DFT results

TiSiO4 [P2/c] by r²SCAN -> volume 8.9 A^3/atom
ZrPt2O6 (zirconium platinum oxide) [No. 162] by BLYP -> volume 12.2 A^3/atom
ordered RbAu3Si0.5Ge0.5 [No. 160] by optB88-vdW -> highest phonon frequency at q = 0 for the cell used in the calculation 323.6 cm⁻¹
CdNaPO4 [No. 82] by MACE-MPA-0 (machine-learned potential) -> lowest ω_opt(Γ) (< 0 if imaginary) 106.6 cm⁻¹
ZnAl2S4 (zinc aluminum sulfide) [No. 111] by HSE -> calculated electronic band gap 4.09 eV; vs measured: ZnAl2S4 (spinel, Fd-3m): band gap 3.42 eV
Mg5TaO6 (magnesium tantalum oxide) [No. 12] by MACE-MPA-0 (machine-learned potential) -> G_VRH 93.86 GPa, E_Hill 243.2 GPa, Poisson's ratio from the Hill-averaged bulk and shear moduli 0.296, longitudinal acoustic velocity (polycrystalline average) 7.704 km s⁻¹, transverse sound velocity v_t of the polycrystalline aggregate 4.149 km s⁻¹, Debye temperature (elastic) 637.7 K
1T-SnSe2 by evGW0@r2SCAN -> calculated electronic band gap 1.41 eV; vs measured: band gap 1.0 eV (n-type)
CaTlInBr4 [Cm] by r2SCAN+rVV10 -> orientationally averaged effective hole mass (harmonic average) 1.541 mₑ, mixing energy relative to CaTl2Br4 and CaIn2Br4 in the C2/m structure 1.690 meV/atom
Ti-Mn-Tl-In compound Ti6Mn3Tl2In [No. 65] by MACE-MPA-0 (machine-learned potential) -> volume 16.5 A^3/atom
ordered LiIn0.5Ga0.5Se2 [No. 82], P = 8 GPa by HSE -> calculated minimum direct band gap 3.316 eV
ordered CdS0.25Te0.75 [No. 8] by r²SCAN -> heat of formation -0.61 eV per atom
ordered HgS0.6Te0.4 [No. 44] by r²SCAN -> heat of formation -0.20 eV per atom
BaCa4Te5 [C2/m], -1.5% biaxial strain in the (001) plane by GGA-PBEsol -> calculated electronic band gap 1.22 eV
Lu-Zr-In compound LuZr3In2 [No. 164] by r²SCAN -> heat of formation -0.33 eV per atom
MnGaSi (manganese gallium silicide) [No. 139] by PET-OMat-S (machine-learned potential) -> volume 13.6 A^3/atom
La2NiSb [Amm2] by PBEsol+DMFT -> largest paramagnetic-state d-shell local moment at long times 0.106 Bohr magnetons, largest equal-time local magnetic moment of any d shell 1.025 Bohr magnetons, quasiparticle mass renormalization 1.148
Lu6In2O (lutetium indium oxide) [No. 225] by GGA-PBEsol -> volume 22.4 A^3/atom
LiAg3I4 (lithium silver iodide) [No. 121] by HISS+SOC -> calculated minimum direct band gap 3.203 eV
La2Y2Sn2O [I4/mmm] by GGA-PBEsol -> elastic modulus C33 119.3 GPa, elastic modulus C44 24.32 GPa, Poisson's ratio from the Hill-averaged bulk and shear moduli 0.285, longitudinal acoustic velocity (polycrystalline average) 4.364 km s⁻¹, transverse sound velocity v_t of the polycrystalline aggregate 2.392 km s⁻¹, Debye temperature (elastic) 268.1 K
Fe-Pd compound FePd [No. 141], under biaxial strain of +0.5% in the (001) plane by r²SCAN -> unit-cell edge length a 3.778 Å, c 7.737 Å, D_calc 9.761 g/cm³, mean nearest-neighbour distance 2.671 Å, shortest center-to-vertex distance in the Fe coordination polyhedron 2.671 Å, first-shell Fe bond distance (max.) 2.704 Å
Ag2In2Zr2TeSe5 [Pm] by AM05 -> conduction-band effective mass 0.86 mₑ
SrCO3 [No. 155] by DFT-LDA -> volume 13.7 A^3/atom; vs measured: SrCO3 (Pnma): volume 12.95 Å³/atom (diffraction)
Ru-Pt compound RuPt [No. 166] by vdW-DF3-opt1 -> DOS within ~0.2 eV of E_F 0.972 states/eV per atom, average v_F 5.284 10⁵ m/s
ordered Hf0.5Ti0.5Zn2Al [No. 187] by GGA-PBEsol -> heat of formation -0.08 eV per atom
PbCl2-type CaF2 by GGA-PBEsol (remark: without LO-TO splitting) -> maximum zone-center phonon frequency (no LO-TO splitting) 419 cm⁻¹; vs measured: CaF2 (fluorite, Fm-3m): highest zone-centre phonon 320 cm⁻¹ (Raman spectroscopy)
Mg2PtO4 (magnesium platinum oxide) [No. 65] by MACE-MPA-0 (machine-learned potential) (remark: without LO-TO splitting) -> maximum zone-center phonon frequency (no LO-TO splitting) 558 cm⁻¹
ordered Hf0.5Zr1.5PtN [No. 156] by r²SCAN -> DOS within ~0.2 eV of E_F 0.707 states/eV per atom
Zr-Ta-Ru-In compound Zr2TaRu6In3 [No. 65] by GGA-PBEsol -> heat of formation -0.35 eV per atom
Ga2AlPAs2 [No. 119] by r2SCAN+D4 -> ε(0) 11.5
BaPdO3 (barium palladium oxide) [No. 194] by r2SCAN+rVV10 -> conduction-band effective mass 1.02 mₑ
AlTe [Fm-3m] by AM05 -> DOS within ~0.4 eV of E_F 0.382 states/eV per atom
Fr2AsOCl4F [No. 107], -2.4% [001] uniaxial strain by HSEsol -> calculated electronic band gap 3.44 eV